Calculated properties

ZnAl5O8 (F-43m, cubic); DFT-PBEsol; volume: 10 Å³ per atom
Ag2HgSnTeS3 (Cm, monoclinic); r2SCAN+rVV10; volume: 26 Å³ per atom
Ta6Co7 (R-3m); DFT (r2SCAN); volume: 14 Å³ per atom
MnFe3Nb8O24 (P2, monoclinic); r2SCAN+U; volume: 12 Å³ per atom
Er3Ga5O12 (Ia-3d); HSE06+D3; volume: 11 Å³ per atom [observed: volume 11.50 Å³/atom (diffraction)]
Hf2C (R-3m, rhombohedral); DFT (r2SCAN); volume: 16 Å³ per atom
K2PdO2 (Immm, orthorhombic); DFT (r2SCAN); volume: 16 Å³ per atom
Cu2ZrSe3 (C2/m, monoclinic); r2SCAN+rVV10; volume: 21 Å³ per atom
SrYAgS3 (C2/m, monoclinic); r2SCAN+rVV10; volume: 23 Å³ per atom
Sc5AsSe5 (C2/m, monoclinic); r2SCAN+rVV10; volume: 22 Å³ per atom
PrRhGe (Pnma, orthorhombic); DFT (r2SCAN); volume: 20 Å³ per atom
RuRh7 (Fm-3m, cubic); DFT (r2SCAN); volume: 14 Å³ per atom
Mn3Co4Si (I4/mmm); DFT (r2SCAN); volume: 11 Å³ per atom
CaNiIn4 (Cmcm, orthorhombic); DFT (r2SCAN); volume: 22 Å³ per atom [observed: volume 22.13 Å³/atom (diffraction)]
Mg30CdZnO32 (P4/mmm); hybrid DFT (HSE06); volume: 9 Å³ per atom
zinc silicate-IV; r2SCANh; volume: 11 Å³ per atom [observed: Zn2SiO4 (R-3): volume 12.42 Å³/atom (diffraction)]